CRe2SiY (space group Cmcm) by PBE => lattice constant a 3.953 Å, lattice constant b 10.93 Å, lattice constant c 7.277 Å, density 10.60 g/cm³, mean distance to the nearest neighbour 2.211 Å, shortest distance from Si to its first shell of neighbours 2.478 Å
Cd7S6Se (space group R3m) by PBE => lattice constant a 4.221 Å, lattice constant c 72.43 Å, density 4.718 g/cm³, mean distance to the nearest neighbour 2.575 Å
C4TaTi6V (space group Cm), external pressure of 9 GPa by PBE => lattice constant a 10.32 Å, lattice constant b 5.938 Å, lattice constant c 5.947 Å, density 6.310 g/cm³, mean distance to the nearest neighbour 2.058 Å, shortest distance from Ti to its first shell of neighbours 2.062 Å
CdZnO2 (space group P3m1), +1% biaxial strain in the (0001) plane by PBE => lattice constant a 3.465 Å, lattice constant c 5.624 Å, density 5.958 g/cm³, mean distance to the nearest neighbour 2.050 Å, shortest distance from Zn to its first shell of neighbours 1.971 Å, longest distance from Zn to its first shell of neighbours 2.076 Å
B2CS (space group R3m), +2.4% biaxial strain in the (11-20) plane by PBEsol => lattice constant a 2.938 Å, lattice constant c 15.17 Å, density 2.931 g/cm³, mean distance to the nearest neighbour 1.692 Å, shortest distance from C to its first shell of neighbours 1.587 Å, longest distance from C to its first shell of neighbours 1.736 Å
BaSrTi2O6 (space group I4mm), +1.2% biaxial strain in the (001) plane by r2SCAN => lattice constant a 5.655 Å, lattice constant c 7.884 Å, density 5.488 g/cm³, mean distance to the nearest neighbour 2.115 Å, shortest distance from O to its first shell of neighbours 1.898 Å, longest distance from O to its first shell of neighbours 2.044 Å
Mo (space group Im-3m), at 20 GPa by PBEsol => lattice constant a 3.066 Å, density 11.06 g/cm³, mean distance to the nearest neighbour 2.655 Å, shortest distance from Mo to its first shell of neighbours 2.655 Å, longest distance from Mo to its first shell of neighbours 2.655 Å, change in volume -6.070 % [expt.: Mo (Im-3m) at ambient pressure: a = 3.146 Å (X-ray powder camera); Mo (cubic, Im-3m) at ambient pressure: density = 10.2 g/cm³]
inverse trirutile Cr2O6W (space group P42/mnm), ferromagnetic by PBEsol => lattice constant a 4.568 Å, lattice constant c 8.811 Å, density 6.933 g/cm³, mean distance to the nearest neighbour 1.931 Å [expt.: Cr2O6W (P42/mnm): density = 6680 kg/m³, or 6.68 g/cm³; Cr2O6W (trirutile, P42/mnm): a = 4.582, c = 8.87 Å (powder)]
Al3GaTe4 (space group I422), at 1.5 GPa by PBEsol => lattice constant a 7.846 Å, lattice constant c 6.526 Å, density 5.465 g/cm³, mean distance to the nearest neighbour 2.792 Å, shortest distance from Al to its first shell of neighbours 2.635 Å, longest distance from Al to its first shell of neighbours 3.294 Å
LiPS3 (space group C2/m) by PBE => lattice constant a 11.30 Å, lattice constant b 7.167 Å, lattice constant c 6.719 Å, density 2.027 g/cm³, mean distance to the nearest neighbour 2.148 Å, β of the conventional cell 126.2 ° [expt.: a = 11.116, b = 7.007, c = 6.525 Å (powder diffraction, on the paper's own axes)]
BaSrZr2O6 (space group P4/mmm) by PBEsol => lattice constant a 4.162 Å, lattice constant c 8.322 Å, density 5.799 g/cm³, mean distance to the nearest neighbour 2.244 Å
HgSeTeZn (space group R3m) by PBEsol => lattice constant a 4.291 Å, lattice constant c 21.34 Å, density 6.920 g/cm³, mean distance to the nearest neighbour 2.593 Å, shortest distance from Zn to its first shell of neighbours 2.560 Å, longest distance from Zn to its first shell of neighbours 2.626 Å
CoMnO6Sn2 (space group R3), biaxial ε∥ = -1.2%, (0001) plane by PBEsol => lattice constant a 5.221 Å, lattice constant c 14.42 Å, density 6.546 g/cm³, mean distance to the nearest neighbour 2.031 Å, shortest distance from O to its first shell of neighbours 2.011 Å, longest distance from O to its first shell of neighbours 2.245 Å
wurtzite boron monophosphide, biaxial ε∥ = +1%, (0001) plane by PBE => lattice constant a 3.230 Å, lattice constant c 5.298 Å, density 2.898 g/cm³, mean distance to the nearest neighbour 1.979 Å, shortest distance from P to its first shell of neighbours 1.979 Å, longest distance from P to its first shell of neighbours 1.988 Å [expt.: unstrained BP (sphalerite, F-43m): density = 2.97 g/cm³ (theoretical (X-ray) density)]
MoSSe (space group P-3m1), +3% uniaxial strain along [0001] by PBE+D3(BJ) => lattice constant a 3.208 Å, lattice constant c 12.78 Å, density 6.032 g/cm³, mean distance to the nearest neighbour 2.446 Å, shortest distance from Mo to its first shell of neighbours 2.406 Å, longest distance from Mo to its first shell of neighbours 2.525 Å
C49 zirconium disilicide, biaxial ε∥ = +1%, (001) plane by PBEsol => lattice constant a 3.709 Å, lattice constant b 14.71 Å, lattice constant c 3.638 Å, density 4.930 g/cm³, mean distance to the nearest neighbour 2.571 Å, shortest distance from Si to its first shell of neighbours 2.408 Å [expt.: ZrSi2 (Cmcm): a = 3.697, b = 14.74, c = 3.666 Å (powder, Debye-Scherrer X-ray diffraction, on the paper's own axes); unstrained ZrSi2 (orthorhombic, Cmcm): density = 4860 kg/m³, or 4.86 g/cm³]